Computed values

According to PBEsol, AgAu2 (001) (I4/mmm) (12.3 Å film) has a surface energy per unit area of 1.07 J m-2. At the PBEsol level, Cl substituting for Te (next to 4 Cd) in Cd3Hg2Te5 (Cm) (1 in 15) shows a substitutional energy of 0.06 eV. According to DSH, a Pb substitutional on Ga (Pb(Ga)) in GaLiI4 (I-4) (1 in 5) has a calculated widest band gap in the vicinity of the Fermi level of 2.493 eV, a calculated energy separation between the highest filled and lowest empty states of 1.898 eV, a net μ_spin per cell of 1 μB and a largest on-site spin moment of 0.176 μB. According to r²SCAN+D3(BJ), the neutral C interstitial (C(i)) in Pd6TaHf (P63/mmc) (32-atom cell) has a DOS within ~0.4 eV of EF of 0.325 states/eV per atom. In the lab, bulk TaYN2O (alloy, Pnma) shows a band gap of 2.1 eV (diffuse reflectance). At the TASK level, TaYN2O (110) (Pmc21) (9.4 Å film) shows a calculated band-gap energy of 3.43 eV. As measured, CaO (Fm-3m) has an electron affinity of 1 eV. According to PBEsol, CaO (0001) (P63/mmc) (9.5 Å film) has an E_vac − E_CBM of 1.29 eV. According to LAK, NbC (Amm2) has a DOS within ~0.4 eV of EF of 0.710 states/eV per atom. At the r2SCAN level, MgZnSe2 (P3m1) shows a lattice constant a of 4.097 Å and a lattice constant c of 20.17 Å. According to PBEsol, AgPt3AlGa (Pmc21) has a formation energy from the elements of -0.54 eV/atom. At the HSE06 level, a neutral Hf-on-Zr antisite (site 2 of 2) in HfZr2TaSe8 (P2/m) (24-atom cell, from the pure elements) (remark: doubtful: it includes the strain energy of another functional's geometry) shows a defect formation enthalpy ΔHf of 0.05 eV. At the PBEsol level, MoTaZr2C4 (P1) shows a DOS within ~0.4 eV of EF of 0.364 states/eV per atom. According to r2SCAN, a neutral P-on-In antisite (P(In)) (next to 4 As) in In8PAs6Sb (Fmm2) (32-atom cell) has a mean radial displacement of the defect's first coordination shell (positive outward) of -0.103 Å and a max. displacement of host atoms of 0.105 Å. At the r²SCAN+SOC level, Zr6IrCu5 (Cmmm) shows a DOS within ~0.4 eV of EF of 0.872 states/eV per atom. According to r2SCAN, a neutral missing Ti atom (v(Ti)) (site 2 of 3) in Ti5Mg (P-6m2) (24-atom cell) has a DOS within ~0.4 eV of EF of 1.127 states/eV per atom. At the HSE12 level, SnCoF6 (10-10) (R-3) (4.5 Å film) shows a VBM depth below vacuum of 8.35 eV. At the EAM (force field) level, Ag6CuPd (Fmmm) shows a V/N of 16.2 Å³/atom.